trigonal In2AlAs3 [No. 156] / GW (G0W0 from PBE) / calculated band gap: 0.77 eV
tetragonal Ru2Al3 [No. 139] / LDA / calculated band gap: 0.00 eV
orthorhombic Mn2AuAl [No. 47], under biaxial strain of +1.5% in the (001) plane, other dimensions fixed / LDA / calculated band gap: 0.00 eV
BiSb3Se6, ultrathin sheet, biaxial in-plane strain ε = +0.75% / HSE06@PBE / calculated band gap: 0.96 eV
Hf2NbTi2C5 [Imm2] / GGA-PBE / calculated band gap: 0.00 eV
monoclinic ZrSn2PtSe8 [No. 12], +1.5% shear deformation between [001] and [010] / PBE0 / calculated band gap: 1.38 eV
1T-HfS2 [No. 164], under biaxial strain of +1.6% in the (0001) plane / GW (G0W0 from LDA) / calculated band gap: 1.93 eV; vs observed: unstrained HfS2 (P-3m1): band gap 2.02 eV (300 K, transmittance and thermoreflectance)
trigonal Cu2InGaO4 [No. 164], +1.12% shear deformation between [1-100] and [0001] / GGA-PBEsol / calculated band gap: 0.46 eV
SrTiO3 [Amm2] / r²SCAN / calculated band gap: 2.46 eV; vs observed: SrTiO3 (perovskite): band gap 3.2 eV (indirect, approximate)
cubic ordered Al0.75Ga0.25As [No. 215], under biaxial strain of +4.5% in the (111) plane, other dimensions fixed / GGA-PBE / calculated band gap: 0.47 eV; vs observed: unstrained Al0.75Ga0.25As (alloy, F-43m): band gap 2.0 eV (300 K, indirect, Schottky barrier photoresponse)
Hf3ZrO8 [Amm2], +2% uniaxial strain along [001], other dimensions held / HSE06@PBE / calculated band gap: 6.46 eV
tetragonal BaPbGe2O6 [No. 123] / PBEsol+U / calculated band gap: 0.00 eV
BaCaZr2O6 [P4/mmm] / HSE03 / calculated band gap: 4.56 eV
cubic ZrOS / r²SCAN / calculated band gap: 2.84 eV
BaB2S4 [Cc], -1.2% biaxial strain in the (100) plane / HSE06@PBE / calculated band gap: 3.54 eV
cubic TiO2 [No. 227], under biaxial strain of -0.75% in the (110) plane / PBE0 / calculated band gap: 5.69 eV; vs observed: unstrained TiO2 (anatase, I41/amd): band gap 3.2 eV (bulk value)